Calculated properties

ScIn$_2$(BO$_3$)$_3$ [P$\bar{3}$c1, No. 165]
functional: DFT-HSE06
ΔH$_f$: -2.48 eV per atom

BaSrCaH$_4$Cl$_2$ [I4mm, No. 107]
functional: DFT-r2SCAN
ΔH$_f$: -1.42 eV per atom

Li$_7$Be$_4$Mo$_9$Si$_{14}$N$_{36}$ [Cm, No. 8]
functional: r2SCAN+rVV10
ΔH$_f$: -1.17 eV per atom

Mg$_8$Hg$_3$ReTe$_{12}$ [P1, No. 1]
functional: r2SCAN+rVV10
ΔH$_f$: -0.57 eV per atom

CaLa$_2$Co$_2$Si$_3$O$_{12}$ [I4$_1$/acd, No. 142]
functional: r2SCAN+U
ΔH$_f$: -3.04 eV per atom

Mn12Ge11O33(CO3) [P1]
functional: DFT-HSE06
ΔH$_f$: -1.81 eV per atom

In2O3 [Pbcn]
functional: r2SCAN+rVV10
ΔH$_f$: -1.88 eV per atom
experimental value: In2O3 (Ia-3): formation enthalpy -925.8 kJ/mol, or -1.919 eV/atom (298 K, Kubaschewski thermochemical tables)

Ta12S7 [P2/c]
functional: DFT-r2SCAN
ΔH$_f$: -0.78 eV per atom

CaCu$_3$Al$_2$ [P6/mmm, No. 191]
functional: DFT-r2SCAN
ΔH$_f$: -0.29 eV per atom

AlIrCl$_6$ [Fdd2, No. 43]
functional: r2SCAN+rVV10
ΔH$_f$: -1.32 eV per atom

NaZr$_2$Nb$_2$Ge$_2$O [P4/nmm, No. 129]
functional: DFT-PBEsol
ΔH$_f$: -1.06 eV per atom

Ti$_6$Ta$_3$Pb$_4$C$_6$Sb$_2$ [C2/m, No. 12]
functional: DFT-r2SCAN
ΔH$_f$: -0.65 eV per atom

lithium nitrate [No. 167]
functional: DFT-r2SCAN
ΔH$_f$: -1.03 eV per atom
experimental value: formation enthalpy -483.1 kJ/mol, or -1.001 eV/atom (298 K)

CaCoPt5Sb [P4/mmm]
functional: DFT-r2SCAN
ΔH$_f$: -0.42 eV per atom

NaLiPbPt$_2$Ir$_4$B$_7$N$_7$Te$_{12}$ [P3, No. 143]
functional: r2SCAN+rVV10
ΔH$_f$: -0.77 eV per atom

Os$_3$Ga$_2$As$_5$ [I4/mmm, No. 139]
functional: DFT-r2SCAN
ΔH$_f$: -0.11 eV per atom

LiAuF$_4$ [Cmc2$_1$, No. 36]
functional: r2SCAN+rVV10
ΔH$_f$: -1.88 eV per atom

AgZnGaTe$_3$ [Cm, No. 8]
functional: r2SCAN+rVV10
ΔH$_f$: -0.36 eV per atom

NaLiAc$_2$O$_2$Te$_2$ [P4/nmm, No. 129]
functional: r2SCAN+rVV10
ΔH$_f$: -2.49 eV per atom

MgSe [P63/mmc]
functional: DFT-r2SCAN
ΔH$_f$: -1.43 eV per atom
experimental value: MgSe (phase not stated): formation enthalpy -272.9 kJ/mol

Na$_2$PdPtIn [Imm2, No. 44]
functional: r2SCAN+rVV10
ΔH$_f$: -0.29 eV per atom

Ta$_{18}$W$_{12}$TlIn$_5$ [Pmmn, No. 59]
functional: DFT-r2SCAN
ΔH$_f$: -0.06 eV per atom

Fe2W2MoO12 [Pbcn]
functional: r2SCANh
ΔH$_f$: -2.07 eV per atom

RaTe [Cmcm, No. 63]
functional: HSE06+D3
ΔH$_f$: -1.87 eV per atom